First-principles data

| Crystal | Space group | System | measured | Theory | Result |
|---|---|---|---|---|---|
| D022 titanium trialuminide | - | -1.6% uniaxial strain along [110] | - | PET-OMat-S (machine-learned potential) | frequency of the lowest Γ-point optical mode (negative values denote imaginary frequencies) 202.7 cm^-1 |
| Mn4Co4CN | P4/mmm, tetragonal | - | - | PBEsol | calculated energy band gap 0.00 eV |
| MnZnNi4O8 | F-43m, cubic | - | - | PBE+U | V/N 10.4 Å3/atom |
| CdHgSSe | P3m1, trigonal | - | - | r²SCAN | frequency of the lowest Γ-point optical mode (negative values denote imaginary frequencies) 18.62 cm^-1 |
| hafnium disilicide | P6_422, hexagonal | - | - | PBE | incompressibility 138 GPa |
| CsCl-type nitinol | - | - | TiNi (P21/m): volume = 13.73 Å³/atom (diffraction) | PET-OMat-S (machine-learned potential) | V/N 13.6 Å3/atom |
| AgAl5Se8 | F-43m | - | - | optB88-vdW | calculated energy band gap 0.38 eV |
| CdZn5O6 | P3m1 | on the lattice of MgZn5O6 | - | PBE | average nearest-neighbor distance 1.976 Å; Cd-site bond length averaged over the 4 nearest neighbours 2.147 Å |